DFT results

Formula & Space group & experiment & Functional & Result \\
\hline
Ca$_7$Mg$_{10}$Al$_{16}$Te$_{40}$ & R3 & - & HSE06 hybrid DFT & computed least direct gap 2.36 eV \\
Hf$_3$Zr$_3$Mo$_4$N$_6$S$_8$Br$_4$F$_2$ & P1 & - & HSE06 hybrid DFT & computed least direct gap 2.24 eV \\
CsRbInAlSe$_4$ & P4/nbm & - & r2SCAN+rVV10 & computed least direct gap 2.38 eV \\
(AsH$_3$)(H$_2$S)$_7$(As$_4$S$_4$)$_4$ & P1 & - & HSE06 hybrid DFT & computed least direct gap 2.82 eV \\
TlSnF$_3$ & R3c & - & HSE06 hybrid DFT & computed least direct gap 4.17 eV \\
In$_6$S$_7$ & P2$_1$/m & band gap = 0.64 eV (single crystal, electrical conductivity and Hall coefficient against temperature) & HSE06 hybrid DFT & computed least direct gap 0.92 eV; computed band gap with spin-orbit coupling 0.92 eV; density 4.96 g/cm³; energy above competing phases 39 meV/atom \\
BaSr$_2$Ge$_3$O$_9$ & P-1 & - & HSE06 hybrid DFT & computed least direct gap 5.05 eV \\
MgNbO$_3$ & P-1 & - & r2SCANh & computed least direct gap 1.71 eV; computed band gap with spin-orbit coupling 1.55 eV; density 4.99 g/cm³; energy above competing phases 47 meV/atom \\
Ga$_2$Nb$_3$O$_8$ & Cm & - & r2SCAN meta-GGA & computed least direct gap 0.42 eV \\
NbO(AsO$_4$) & P4/n & - & r2SCAN meta-GGA & computed least direct gap 3.88 eV \\
CaAg$_3$Nb$_{11}$O$_{30}$ & R3 & - & HSE06 hybrid DFT & computed least direct gap 3.12 eV; computed band gap with spin-orbit coupling 2.71 eV \\
Ag$_5$CrF$_8$ & Pnnm & - & HSE06 hybrid DFT & computed least direct gap 2.40 eV \\
K8Zn8Mo12O47(O2) & P1 & - & HSE06 hybrid DFT & computed least direct gap 4.78 eV; computed band gap with spin-orbit coupling 4.78 eV \\
ZnFe2O4 & R-3 & ZnFe2O4 (franklinite, spinel, Fd-3m): density = 5.3 g/cm³ (specific gravity of natural mineral); ZnFe2O4 (spinel, Fd-3m): smallest direct gap = 2.3 eV (optical) & HSE06 hybrid DFT & computed least direct gap 4.49 eV; density 4.19 g/cm³; energy above competing phases 1 meV/atom \\
Li2Mg2Hf3N6 & C2/m & - & HSE06 hybrid DFT & computed least direct gap 3.07 eV; computed band gap with spin-orbit coupling 2.78 eV \\
LaAl$_3$SiC$_4$ & I4/m & - & HSE06 hybrid DFT & computed least direct gap 0.93 eV; computed band gap with spin-orbit coupling 0.87 eV \\